At the r²SCAN level, the barium bismuth oxide Ba2Bi2O5 in P4/mmm, #123 shows a cell volume per atom of 18.1 Å³/atom. At the HSE06 level, Sr2AuSb in I4/mmm shows a cell volume per atom of 30.8 Å³/atom. According to LDA, the rubidium lithium arsenide RbLi2As in R-3m, #166 has a cell volume per atom of 23.7 Å³/atom. At the PBEsol level, the cesium rubidium potassium hydride Cs2RbKH4 in P4/mmm, #123 shows a cell volume per atom of 27.9 Å³/atom. Experimentally, unstrained Li2O (Fm-3m) has a volume of 8.18 Å³/atom (diffraction). According to WC, Li2O (lithia) in P4_2/mnm, #136 (under biaxial strain of +3% in the (001) plane) has a cell volume per atom of 9.9 Å³/atom. At the r²SCAN level, CrAl3Ga intermetallic in R-3m, #166 shows a cell volume per atom of 18.0 Å³/atom. According to r2SCAN+rVV10, Mg2NiGa3 intermetallic in Pmm2, #25 has a cell volume per atom of 16.3 Å³/atom. According to HSE06, IrRhCuSi in F-43m has a cell volume per atom of 12.5 Å³/atom. According to MS-B86bl, Mo6B3C in Amm2 has a cell volume per atom of 11.2 Å³/atom. At the r2SCAN+rVV10 level, Hg3BeSe2Te2 in Pmm2, #25 shows a cell volume per atom of 28.4 Å³/atom. In the lab, unstrained Ba3SrNb2O9 (P63/mmc) shows a volume of 16.33 Å³/atom (diffraction). At the r2SCAN+D3(BJ)+SOC level, the barium strontium niobium oxide Ba3SrNb2O9 in P-3m1, #164 (under biaxial strain of -3% in the (10-10) plane) shows a cell volume per atom of 14.9 Å³/atom. At the HSE06 level, Ru5Ni intermetallic in P-6m2, #187 (at 20 GPa) shows a cell volume per atom of 12.2 Å³/atom. According to LDA, the tantalum tungsten molybdenum carbide TaWMoC3 in R3, #146 has a cell volume per atom of 10.5 Å³/atom. At the HSE06 level, La3PSeS in C2, #5 shows a cell volume per atom of 26.9 Å³/atom. At the PBEsol level, GaAgZnSe2S in P1, #1 shows a cell volume per atom of 22.5 Å³/atom. According to r2SCAN+D3(BJ), Cd5OS4 in I-4m2, #119 has a cell volume per atom of 22.8 Å³/atom.